First-principles data

Formula, Space group, Case, Method, V/N [A^3/atom], lab value
rock-salt zirconium(III) nitride, Fm-3m, -, PET-OMat-S (machine-learned potential), 12.1, volume 11.99 Å³/atom (diffraction)
delafossite CuLaO2, R-3m, (0001)-plane biaxial strain: -0.75%, r2SCAN, 17.9, unstrained CuLaO2 (R-3m): volume 18.10 Å³/atom (diffraction)
PbRbI2Br, Pmmm, -, PBEsol+D3(BJ), 40.6, -
zirconium orthogermanate, R-3m, -, PBEsol, 25.6, ZrGeO4 (I41/a): volume 10.41 Å³/atom (diffraction)
rock-salt lead monoselenide, -, -, r2SCAN, 29.5, "volume 28.45 Å³/atom (120 K, diffraction)"
B2 FeRh, Pm-3m, -, PBE, 13.6, volume 13.41 Å³/atom (diffraction)
Pt6MgCaO8, Pm-3, -, LDA, 11.5, -
Sn2HfSiO8, Pmmm, (001)-plane biaxial strain: +1%, r2SCAN, 11.4, -
NiPtIr2Si4, Pm, -, SevenNet-0 (machine-learned potential), 14.0, -
ReMoS4, P-6m2, -, rev-vdW-DF2, 17.7, -
AlPd3Ti2I2, I-4m2, -, PBE+D3(BJ), 20.7, -
MoThB4, Cmmm, -, PBEsol, 11.1, volume 11.35 Å³/atom (diffraction)